Calculated properties

Calculations on MgSnO2 (space group Imma) with LDA (remark: doubtful: it includes the strain energy of another functional's geometry) yield an E_form of -2.04 eV per atom. With GGA-PBE, we obtain for Ag2S (space group #224) a shear modulus (VRH average) of 1.07 GPa, an E_VRH of 3.18 GPa, a stiffness matrix element C11 of 44.17 GPa, a stiffness matrix element C12 of 41.84 GPa and a stiffness matrix element C44 of 1.01 GPa. Calculations on Hg4S2SeTe (space group #156) with GGA-PBEsol (remark: doubtful) yield a lattice parameter c of 14.19 Å. With GGA-PBEsol, we obtain for CHfNZr (space group #10) (-1.5% axial strain in the [001] direction) a volume per atom of 12.0 Å³ per atom. With r²SCAN, we obtain for AsGa2P (space group #31) (+1% biaxial strain parallel to (001)) a lowest zone-centre optic mode frequency (negative when imaginary) of 80.21 cm⁻¹, a mean high-frequency relative permittivity of 10.48 and a static refractive index n(0) averaged over directions of 3.237. Calculations on ClRb (space group #221) (-1.2% biaxial strain parallel to (110)) with RPBE yield a volume per atom of 35.8 Å³ per atom. As measured, unstrained ClRb (Fm-3m) has a volume of 35.63 Å³/atom (diffraction). With r²SCAN, we obtain for vacancy-ordered double perovskite Cl6Rb2Sn (+1.5% axial strain in the [110] direction) a static dielectric constant of 6.6. With GGA-PBEsol, we obtain for Ba2O6PbZr (space group #87) (+0.8% biaxial strain parallel to (001)) a conduction-band effective mass of 0.37 m_e. Calculations on InN2Sc (space group #8) (-0.75% axial strain in the [010] direction) with GGA-PBE yield an E(ε) − E(0) of 0.704 meV atom⁻¹ and a σ (uniaxial, tension positive) of -2.302 GPa. With GGA-PBE, we obtain for C3Ge2Si (space group #156) a volume per atom of 11.6 Å³ per atom. Calculations on wurtzite CdSe (space group #186) with PET-OMat-S (machine-learned potential) yield a volume per atom of 29.9 Å³ per atom. As measured, it has a volume of 28.05 Å³/atom (diffraction). Calculations on CdCl2 (space group #166) with PET-OMat-S+D3(BJ) (machine-learned potential) yield a volume per atom of 25.2 Å³ per atom. Experimentally, it has a volume of 24.94 Å³/atom (diffraction).